First-principles data

(110) delta′-Ti₂N surface in I4₁/amd, 5.9 Å thick film / vdW-DF-cx (remark: doubtful: it includes the strain energy of another functional's geometry) / surface energy: 3.08 J/m²
NiGaS2BrCl, sheet / HSE06 (remark: doubtful: a missing or small moment may come from starting with too little spin, or none) / largest atomic spin magnetic moment: 0.000 Bohr magnetons
GaAl2N3 in P3m1, Sc substituting for Al (site 4 of 4), 8.33% Sc / LDA / calculated largest energy gap near the Fermi level: 3.291 eV / calculated gap between the highest occupied and lowest unoccupied levels: 3.291 eV [lab value: GaAl2N3 (alloy, P63mc): band gap = 4.87 eV (film, optical transmittance and reflectance)]
ZrSiO₄, film, in (110) orientation,, ~9 Å thick / r2SCAN / IP: 8.19 eV
ZrTaS₄ in P2/m, neutral tantalum antisite on the zirconium site, 24-atom supercell, referenced to the pure elements / r2SCAN (remark: doubtful: it includes the strain energy of another functional's geometry) / formation energy E_f: 1.76 eV
B4 MgSe / PET-MAD-S 1.6 (machine-learned potential) / formation energy per atom: -1.47 eV/atom [lab value: MgSe (Fm-3m): formation enthalpy = -293 kJ/mol, or -1.52 eV/atom (powder, tabulated experimental enthalpy)]
Mo₄S₃Se₅ in Pm, arsenic substitutional on selenium (site 2 of 5), 10% As-doped / PBE+D3(BJ) / unit-cell edge length a: 5.600 angstrom / lattice parameter b: 3.236 angstrom / cell parameter along the c axis: 12.31 angstrom / avg. dopant–NN distance (3 neighbors): 2.532 angstrom / volume change per atom: -1.368 %
(010) LaSbO₄ surface in Pbcn, 19.4 Å thick film / PBEsol / calculated Eg (direct): 2.762 eV
tetragonal ZrO₂, tantalum substitutional on zirconium, 1 out of 8 / r2SCAN / unit-cell edge length a: 3.602 angstrom / cell parameter along the c axis: 5.197 angstrom / avg. dopant–NN distance (4 neighbors): 2.003 angstrom / volume change per atom: -0.588 %
SrB₆ in Pm3̄m, neutral missing boron atom, 56-site supercell / optB88-vdW (remark: doubtful) / total spin moment ms of the cell: 0.430 Bohr magnetons / largest atomic spin magnetic moment: 0.194 Bohr magnetons
Ga₃P₂Sb in P3m1, zinc substitutional on gallium (next to 4 P), 16.7% Zn-doped / LDA / electronic density of states near the Fermi level (within about 0.4 eV): 0.167 states/eV per atom
Zn₃MgO₄ in I4̄2m / PBEsol+D3(BJ) / calculated largest energy gap near the Fermi level: 1.189 eV / calculated gap between the highest occupied and lowest unoccupied levels: 1.189 eV [lab value: Mg0.25Zn0.75O (alloy, wurtzite, P63mc): band gap = 3.8 eV (film, 300 K, optical absorption)]
Co₂FeMn in Immm / PBE / formation energy per atom: 0.05 eV/atom
HfHgO3 in R32 / PBEsol (remark: doubtful: the gap is so narrow that the bands may be inverted) / electron band mass: 0.10 m_0
Sn₃S₂Se₄ in R3, 2D slab, layer number N = 1 / HSE06@PBE / calculated energy band gap: 1.57 eV
Zn₂Cd₂Se₃S in Fmm2 / PBEsol (remark: doubtful: it includes the strain energy of another functional's geometry) / enthalpy of mixing ΔH_mix from the P4̄m2 end members CdZnS₂ and CdZnSe₂: 3.468 meV per atom
AgLi₃C₂O₆ in P1 / SevenNet-0 (machine-learned potential) / shear modulus (VRH average): 14.70 GPa / modulus of elasticity (Hill average): 38.85 GPa / frequency of the highest optical mode at Γ in the computed cell: 1491 cm^-1 / Poisson's ratio from the Hill-averaged bulk and shear moduli: 0.322 / polycrystalline longitudinal elastic wave velocity vl: 4.330 km s⁻¹ / polycrystalline transverse sound velocity: 2.219 km s⁻¹
(100) InSc₂YN₄ surface in I4/mmm, 7.0 Å thick film / PBEsol / IP: 3.78 eV
wurtzite H₄NF, neutral missing hydrogen atom (site 1 of 2), 36-site supercell / r2SCAN / total spin moment ms of the cell: 1 Bohr magnetons
Cu2SnS3 in Cc, Zn substituting for Cu (site 1 of 2), 25% Zn / PBEsol / calculated gap between the highest occupied and lowest unoccupied levels: 0.000 eV
YLaO₃ in R32 / WC (remark: doubtful: it includes the strain energy of another functional's geometry) / formation energy per atom: -3.56 eV/atom
Janus PtSSe, 2D slab, layer number N = 1 / rev-vdW-DF2 / cleaving energy: 0.43 J/m²
GaNaTe₂ in I4/mcm / PBEsol / volume per atom: 27.6 Å³/atom
MoWS₂Te₂ in P6̄m2, neutral molybdenum antisite on the tungsten site, 24-atom supercell, referenced to the pure elements / LDA (remark: doubtful: it includes the strain energy of another functional's geometry) / formation energy E_f: -0.23 eV
(110) zincblende SiGe surface, H-capped slab of thickness 11.8 Å / PBEsol / CBM depth below vacuum: 3.57 eV
GeSn2SiO8 in Imm2 / PBE / hole effective mass mh* harmonically averaged over directions: 1.448 m_0 / frequency of the highest optical mode at Γ in the computed cell: 796.4 cm^-1
SnGe₃ in P3m1, neutral germanium antisite on the tin site (site 2 of 2), 32-site supercell / PBEsol / calculated gap between the highest occupied and lowest unoccupied levels: 0.000 eV
MoSeTe in P6₃mc, 2D slab, layer number N = 1 / PBE+D3(BJ) / hole effective mass mh* harmonically averaged over directions: 0.870 m_0
galena (PbS) in Fm-3m, neutral Pb vacancy, 32-atom cell / PBE / average outward displacement of the defect's nearest neighbors: 0.070 angstrom / maximum host-atom displacement: 0.079 angstrom
(110) Nb₃Ta₂CN₄ surface in I4/mmm, 6.6 Å thick film / PBEsol / surface energy: 1.68 J/m²
(100) Si₂CGe surface in Pmn2₁, 9.7 Å thick film / PBEsol / IP: 4.90 eV
zinc-blende InP in F-43m, (110) surface, 16.9 Å film / PBE / CBM depth below vacuum: 4.28 eV [lab value: electron affinity = 4.38 eV (single crystal, (110) face, photoelectric threshold minus gap)]